DFT results

* Y4NO3 [Pm-3m]: HSE06 (remark: without LO-TO splitting) highest-frequency Γ mode without LO–TO splitting 428 cm^-1
* TiMoGe [Pnma], uniaxial [010] strain of +2%, laterally clamped: PET-OMat-S (machine-learned potential) elastic strain energy 4.364 meV/atom, stress along the uniaxial loading direction (positive for tension) 4.294 GPa
* Hf2Ir2Co2InPb [P-4m2]: PET-OMat-S (machine-learned potential) (remark: without LO-TO splitting) highest-frequency Γ mode without LO–TO splitting 172 cm^-1
* brannerite-type zinc metavanadate: r²SCAN0 calculated E_gap 4.60 eV [expt.: band gap = 2.09 eV (powder, diffuse reflectance)]